Q: What does DFT (PBEsol) give for Ba1 S4 Sr3 in P4/mmm, No. 123?
A: The θD from elastic constants is 308.4 K.

Q: What does r²SCAN+D3(BJ) give for Ga1 N6 Sc3 Y2 in P3m1, No. 156 (constrained to the Sc₃In₂GaN₆ lattice)?
A: The lowest zone-centre optic mode frequency (negative when imaginary) is 56.85 cm^-1, the orientationally averaged electronic relative permittivity εr,∞ is 6.093, the directionally averaged long-wavelength refractive index is 2.468 and the Δn (ne − no) is -0.007.

Q: What does DFT (r2SCAN) give for Mo1 Nb3 Ti2 in Amm2, No. 38 (constrained to the Nb₃W₂Mo lattice)?
A: The electronic density of states near the Fermi level (within about 0.2 eV) is 1.510 states/eV per atom, the directionally averaged bare plasma frequency is 5.276 eV and the mean ρ0 × λ over crystal directions is 6.326 10⁻¹⁶ Ω m².

Task: estimate the hybrid DFT (HSE06) result for In3GaAl2N6 in P3m1 (-1.2% biaxial strain in the (0001) plane).
Answer: lowest zone-centre optic mode frequency (negative when imaginary) 55.60 cm^-1

Task: estimate the hybrid DFT (HSE06) result for As1 P1 Pb1 Zn1 in R3m, No. 160 (constrained to the ZnSnPAs lattice).
Answer: computed band gap 0.0 eV

Task: estimate the r²SCANh result for Pd2P4S11O in P2 (remark: doubtful: the cell and its end members may not have kept one structure).
Answer: enthalpy of mixing ΔH_mix from the Pmna end members PdP₂O₆ and PdP₂S₆ 16.24 meV per atom

Q: What does MACE-MPA-0 (machine-learned potential) give for Ba1 La1 O5 Zr2 in P4/mmm, No. 123?
A: The lowest zone-centre optic mode frequency (negative when imaginary) is 53.73 cm^-1.

Q: What does DFT (PBEsol) give for Mg3 Se4 Te2 Zn3 in P3m1, No. 156?
A: The bulk modulus B0 is 50 GPa.

Q: What does HISS give for Hf1 Ni4 in I4/m, No. 87?
A: The electronic density of states near the Fermi level (within about 0.2 eV) is 0.601 states/eV per atom.

Task: estimate the DFT (PBEsol) result for Hf1 Ru1 Si1 in Pnma, No. 62.
Answer: G_VRH 90.55 GPa, VRH Young's modulus 237.3 GPa, Hill-averaged Poisson ratio 0.310, polycrystalline P-wave velocity 5.474 km s⁻¹, shear sound speed (polycrystalline) 2.869 km s⁻¹ and θD from elastic constants 383.4 K

Q: What does WC give for SrMg5As4 in P-3m1?
A: The computed band gap is 1.0 eV.

Task: estimate the DFT (PBEsol) result for KCN (potassium cyanide) in Cc, No. 9.
Answer: calculated density 1.594 g/cc, average nearest-neighbor distance 1.725 Å and conventional unit-cell parameter β 107.0 degrees
In experiments on KCN (cubic, Fm-3m), the density is 1.56 g/cm³ (298 K).

Task: estimate the MN15-L result for ThCr2Si2-type LaCo₂P₂ (pressure: 4 GPa).
Answer: electronic density of states near the Fermi level (within about 0.2 eV) 0.449 states/eV per atom, spin polarisation near the Fermi level 8.05 % and highest spin moment of any atom 1.004 Bohr magnetons
In experiments on LaCo2P2 (tetragonal, I4/mmm) at ambient pressure, the ordered moment is 0.4 μB (for Co).

Task: estimate the DD-RSH-CAM result for scheelite-type calcium molybdate in I4₁/a, No. 88.
Answer: computed band gap 6.5 eV
When it is measured, the band gap is 3.87 eV (powder, optical band gap).

Q: What does DFT (r2SCAN) give for Ni3 Si1 Zn3 in R3̄m, No. 166?
A: The ρ(300 K) is 19 μΩ cm.

Q: What does r²SCAN+D3(BJ) give for Hf1 S5 Te1 Ti1 Zr1 in P1, No. 1?
A: The average distance between Te and its 3 nearest neighbours is 2.851 Å.